DFT results

r²SCAN run on ZrTa5CN5 (space group P3m1) finished: near-Fermi-level density of states (DOS, window half-width ≈ 0.4 eV) = 0.235 states/eV per atom
MACE-MPA-0 (machine-learned potential) run on Al3Ga2YN6 (space group Cm) finished: bulk modulus B = 157 GPa
PBE run on Ti2SiGe (space group Pmmm), at 15 GPa finished: lattice parameter a = 3.574 Å, cell parameter along the b axis = 3.731 Å, unit cell dimension c = 4.181 Å, calculated density = 5.851 g/cm^3, average nearest-neighbor distance ⟨d_NN⟩ = 2.583 Å, shortest Si–neighbor distance in the first coordination shell = 2.583 Å
HSE06@PBE run on Y2Se2HI (space group Pmm2) finished: computed smallest direct gap = 1.255 eV
r2SCAN+rVV10 run on MoWTe4 (space group P-6m2), at 6 GPa finished: harmonic average of the effective mass of holes over crystal directions = 1.181 m_e
PBEsol run on Ta2LuY5O14 (space group C2/m) finished: harmonic average of the effective mass of holes over crystal directions = 2.284 m_e
rev-vdW-DF2 run on covellite CuS (space group P63/mmc) finished: formation enthalpy = -0.3 eV per atom; vs measured: formation enthalpy -53.1 kJ/mol (298 K)
PBEsol run on Li2NaF3 (space group Immm), at 4.5 GPa finished: longest Na–neighbour distance in the first coordination sphere = 2.186 Å, dilatation ΔV/V = -6.255 %
r²SCAN run on HgCd2STe2 (space group P3m1) finished: bulk modulus B = 45 GPa
PBE+D3(BJ) run on AsF5 (space group I4/m), at 2 GPa finished: dilatation ΔV/V = -10.71 %
SevenNet-l3i5 (machine-learned potential) run on K2O6BrCl (space group Cm) finished: shear modulus (VRH average) = 8.81 GPa, modulus of elasticity (Hill average) = 22.28 GPa
PBE run on MoWO6 (space group P21), -2% biaxial strain in the (001) plane finished: computed band gap = 1.3 eV
LDA run on Be4Se3S (space group P-43m), -1% biaxial strain in the (111) plane (remark: doubtful) finished: min. optical phonon freq. at Γ (imag. as negative) = 140.1 cm-1
r²SCAN run on Ta3CN2 (space group C2/m), -0.5% uniaxial strain along [100] finished: longest Ta–neighbour distance in the first coordination sphere = 2.364 Å, mean lateral strain ε_lat = 0.136 %
r²SCAN run on Ag2BaS2 (space group P-3m1) finished: C33 = 96.36 GPa, C44 = 13.65 GPa, polycrystalline Poisson's ratio ν (Hill average) = 0.339, longitudinal sound velocity v_l (polycrystalline) = 3.812 km s⁻¹, aggregate shear-wave velocity V_S = 1.880 km s⁻¹, θ_D from elastic constants = 217.0 K
PBEsol run on InHF2 (space group P4/mmm), -2.4% biaxial strain in the (001) plane finished: computed smallest direct gap = 2.417 eV
GW (G₀W₀@PBE) run on WMoS4 (space group Pm), +0.5% biaxial strain in the (001) plane finished: computed smallest direct gap = 2.057 eV; vs measured: unstrained Mo0.5W0.5S2 (alloy, 2H, P63/mmc): smallest direct gap 1.94 eV (80 K, reflectance spectroscopy)
r²SCAN run on Ti3Hf3N4O6 (space group Cm) finished: average electron effective mass = 1.14 m_e
PBEsol run on LaRbS2 (space group R-3m), +1.6% uniaxial strain along [0001], other dimensions held finished: min. optical phonon freq. at Γ (imag. as negative) = 64.76 cm-1, average ε_∞ = 4.782, isotropically averaged refractive index n(λ → ∞) = 2.187, birefringence (n_e − n_o) = -0.268
PBEsol run on ZnPdP4 (space group Pc), -1% uniaxial strain along [001] finished: computed band gap = 0.4 eV
PBE run on natrite (Na2CO3), +1.2% biaxial strain in the (100) plane finished: longest Na–neighbour distance in the first coordination sphere = 2.759 Å, perpendicular strain ε_⊥ along the (100) normal = -0.770 %
PBEsol run on PbMgS2 (space group Pmmn), -2% uniaxial strain along [100] finished: energy relative to the unstrained structure = 2.527 meV/atom, uniaxial stress σ (positive in tension) = -1.835 GPa
PET-MAD-S 1.6 (machine-learned potential) run on Zn2Ta (space group P63/mmc), +2% biaxial strain in the (0001) plane finished: energy relative to the unstrained structure = 9.111 meV/atom, average of the two in-plane principal stresses (tension taken as positive) = 4.974 GPa
PBEsol run on Na2SnPbI6 (space group P4/mmm), at 3 GPa finished: lattice parameter a = 8.322 Å, unit cell dimension c = 5.926 Å, calculated density = 4.585 g/cm^3, average nearest-neighbor distance ⟨d_NN⟩ = 3.176 Å, shortest Sn–neighbor distance in the first coordination shell = 2.910 Å, longest Sn–neighbour distance in the first coordination sphere = 2.963 Å
PBEsol run on Cs2LiSbI6 (space group Fm-3m), +0.75% biaxial strain in the (001) plane finished: computed smallest direct gap = 2.129 eV
PBEsol run on AlGa7P6Sb2 (space group Pm), -1% biaxial strain in the (001) plane finished: mean atomic volume = 22 Å³/atom
LDA run on TaVO4 (space group Cmmm), +1% biaxial strain in the (100) plane, other dimensions held finished: net magnetization = 0.3 μB/atom
rigid-ion Morse (force field) run on Zn5MnO6 (space group P3m1), +1.5% uniaxial strain along [11-20] finished: energy relative to the unstrained structure = 0.764 meV/atom, uniaxial stress σ (positive in tension) = 1.341 GPa
SevenNet-l3i5 (machine-learned potential) run on TiCdH3F3 (space group Pmmm) (remark: doubtful: it relaxed to a cell whose proportions differ from the given one's by over 8%) finished: shear modulus (VRH average) = 13.80 GPa, modulus of elasticity (Hill average) = 35.53 GPa
PBEsol run on Al2GaN3 (space group Immm), -0.8% uniaxial strain along [100] finished: longest N–neighbour distance in the first coordination sphere = 2.081 Å, mean lateral strain ε_lat = 0.145 %
r²SCAN run on ZnHgSe2 (space group P3m1), P3m1 order with 38% unlike pairs finished: calculated density = 6.752 g/cm^3, average nearest-neighbor distance ⟨d_NN⟩ = 2.522 Å, lattice parameter a = 4.169 Å, unit cell dimension c = 27.70 Å
PBEsol run on Al6NbTa (space group Cmmm), -1.5% biaxial strain in the (010) plane finished: near-Fermi-level density of states (DOS, window half-width ≈ 0.2 eV) = 0.134 states/eV per atom, energy relative to the unstrained structure = 7.812 meV/atom, average of the two in-plane principal stresses (tension taken as positive) = -5.515 GPa